Computed values

With PET-OMAD-S+D3(BJ) (machine-learned potential), we obtain for C16H10ZnN4O2 (P-1) (at 3 GPa) (remark: without LO-TO splitting) a top optical phonon of 3132 cm⁻¹. Calculations on C2F6Se (P2_1/m) with evGW0@r2SCAN yield a calculated band gap of 6.70 eV. Calculations on HfV3Co4Si4 (Pm) with WC yield a density of states within about 0.4 eV of the Fermi level of 0.775 states/eV per atom. Calculations on CsTaCl3 (P6_3/mmc) with MACE-MPA-0 (machine-learned potential) yield a lowest optical phonon at the zone centre (negative if imaginary) of -39.60 cm⁻¹. Calculations on IrCo4Ni3 (P3m1) with PET-OMat-S (machine-learned potential) yield a volume of 11.5 Å³ per atom. Calculations on Sn2H2Cl4 (P2_1/c) (+2% equibiaxial strain in (001), other strain components zero) with HSE06 yield a calculated band gap of 4.40 eV. With r2SCAN, we obtain for Sr2CaMgCl8 (Cmmm) a hole mass (harmonic mean over directions) of 2.536 m_e. With PET-OMat-S (machine-learned potential), we obtain for Ni3P2 (P-4m2) an elastic constant C44 of 32.59 GPa, a Poisson's ratio (Hill average) of 0.410, a longitudinal speed of sound in a polycrystal of 5.761 km/s, a transverse speed of sound in a polycrystal of 2.248 km/s and an elastic Debye temperature of 329.2 K. Calculations on Cd4Te3Se (P-43m) (+1.6% biaxial strain in the (001) plane) with B3LYP yield a calculated smallest direct gap of 1.554 eV. Calculations on LaFCl2 (P6_3/mmc) ((0001) in-plane biaxial strain of +1.6%) with HSE12s yield a calculated band gap of 6.08 eV. Calculations on Fe5Si (P-62m) with r2SCAN (remark: doubtful: it includes the strain energy of another functional's geometry) yield an energy of formation of 0.16 eV per atom. Calculations on icosahedral boron arsenide (B6As) (+2.25% [0001]/[11-20] shear strain) with PBEsol yield a calculated band gap of 2.42 eV. Experiment gives unstrained B6As (R-3m) a band gap of 3.47 eV (0 K, photoluminescence at 8-294 K). With PBEsol, we obtain for ZrCrGe (I4/mmm) (remark: not the ground state; doubtful) a volume of 15.9 Å³ per atom. Calculations on Nb2MoCu (P4/mmm) with r2SCAN yield a bulk modulus of 195 GPa. Calculations on Nb6MnMg (Pm-3) (-2.4% strain applied along the [111] axis) with OFR2 yield an energy relative to the unstrained cell of 2.571 meV/atom and a uniaxial stress, positive in tension of -1.980 GPa. Calculations on Mg2Sc6O (Fm-3m) (at 6 gigapascals) with WC yield a density of states within about 0.2 eV of the Fermi level of 1.032 states/eV per atom.